Computed values

Within DFT-LDA, NaHNb2O6 in R3 (remark: doubtful) is found to have a hole mass (harmonic mean over directions) of 8.001 m_e.

In experiments on FeN (F-43m), the volume is 9.99 Å³/atom (diffraction). Within GGA-PBE, gamma''-iron mononitride is found to have a volume of 9.6 Å³ per atom.

Within PET-MAD-S 1.6 (machine-learned potential), CoNi$_4$Cu$_5$ intermetallic in P-6m2 (-0.75% biaxial strain in the (0001) plane) is found to have an energy relative to the unstrained cell of 1.602 meV/atom and a mean in-plane stress, positive in tension of -3.214 GPa.

Bi$_2$Sr$_2$O$_4$BrCl in Amm2 (-2.25% biaxial strain in the (001) plane) was studied in HSE06@PBE, where its theoretical smallest direct gap equals 4.468 eV.

Within LAK, Ga2Sb2SeSTe4 in No. 44 (remark: doubtful: it includes the strain energy of another functional's geometry) is found to have a formation energy of 0.04 eV per atom.

2H-SiGe (-1% uniaxial strain along [1-100]) was studied in Tersoff (force field), where its energy relative to the unstrained cell equals 0.970 meV/atom and its uniaxial stress, positive in tension equals -1.462 GPa.

A 2D sheet of molybdenum disulphide (+3% uniaxial strain along a shortest lattice vector) was studied in GGA-PBE (remark: without LO-TO splitting), where its highest zone-center phonon equals 454 cm⁻¹.

Eu4PdSn in F-43m was studied in PBE+U, where its volume equals 33.7 Å³ per atom.

the strontium titanium manganese oxide Sr$_2$TiMnO$_6$ in P4/mmm was studied in DFT-LDA (remark: not the ground state), where its shear modulus (Hill average) equals 126.5 GPa, its Young's modulus (Hill average) equals 314.6 GPa, its elastic constant C11 equals 377.4 GPa, its elastic constant C12 equals 117.4 GPa, its elastic constant C13 equals 113.8 GPa and its elastic constant C33 equals 391.4 GPa.

Within SevenNet-0 (machine-learned potential), the strontium lead zirconium oxide Sr$_2$PbZrO$_6$ in Fm-3m (at 2.5 GPa) is found to have a volume of 15.0 Å³ per atom.

Ge2SbGaTe5 in P3m1 (-0.8% biaxial strain in the (0001) plane) was studied in rev-vdW-DF2, where its strain normal to the (0001) plane equals 0.900 %.

copper gallium oxide in Cmmm (started as Cmmm (form 1)) was studied in r2SCAN+rVV10 (remark: doubtful), where its density of states within about 0.2 eV of the Fermi level equals 0.212 states/eV per atom.

When BN (F-43m) is measured, the volume is 5.91 Å³/atom (diffraction). rock-salt boron nitride was studied in GFN1-xTB (tight binding), where its volume equals 5.5 Å³ per atom.

Within GFN1-xTB (tight binding), gallium phosphide in R-3m is found to have a lowest optical phonon at the zone centre (negative if imaginary) of 63.84 cm⁻¹.

In experiments on AlN (F-43m), the smallest direct gap is 5.93 eV (film, spectroscopic ellipsometry). rock-salt aluminum nitride (at 6 GPa) was studied in GGA-PBEsol, where its theoretical smallest direct gap equals 5.971 eV.

Within GGA-PBEsol, HfO<sub>6</sub>Pb<sub>2</sub>Ru in Fm-3m, no. 225 (+0.75% uniaxial strain along [110]) is found to have a density of 10.13 g/cm³, a mean distance to the nearest neighbour of 2.144 Å, a shortest distance from Ru to its first shell of neighbours of 1.961 Å, a longest distance from Ru to its first shell of neighbours of 1.966 Å and a mean transverse strain of -0.250 %.

the cadmium zinc sulfide Cd$_2$ZnS$_3$ in Imm2 was studied in Stillinger-Weber (force field), where its volume equals 23.0 Å³ per atom.

CsLaAsCl in R3m was studied in GGA-PBEsol, where its volume equals 34.7 Å³ per atom.

HfZr2NbO8 in P-4m2 (at 12 GPa) was studied in PET-MAD-S 1.6 (machine-learned potential), where its volume equals 10.4 Å³ per atom.

Within GFN1-xTB (tight binding), SiGe$_3$ in P3m1 is found to have a volume of 23.7 Å³ per atom.

As measured, unstrained SnO2 (P42/mnm) has a band gap of 3.5 eV (approximate). anatase-type tin dioxide in I4$_1$/amd (-1.5% biaxial strain in the (100) plane) was studied in HSE06@PBE, where its theoretical smallest direct gap equals 3.912 eV.

the tin zirconium titanium oxide Sn$_2$ZrTiO$_6$ in P4mm was studied in rSCAN (remark: doubtful: it includes the strain energy of another functional's geometry), where its formation energy equals -2.59 eV per atom.

Within GGA-PBE, Cd$_3$S$_2$Te in P3m1 (-2% biaxial strain in the (0001) plane) is found to have a lowest optical phonon at the zone centre (negative if imaginary) of 23.23 cm⁻¹.

Within GGA-PBEsol, hexagonal lanthanum bromide in P6$_3$/m (+1.2% biaxial strain in the (0001) plane) is found to have an energy relative to the unstrained cell of 0.763 meV/atom and a mean in-plane stress, positive in tension of 0.370 GPa.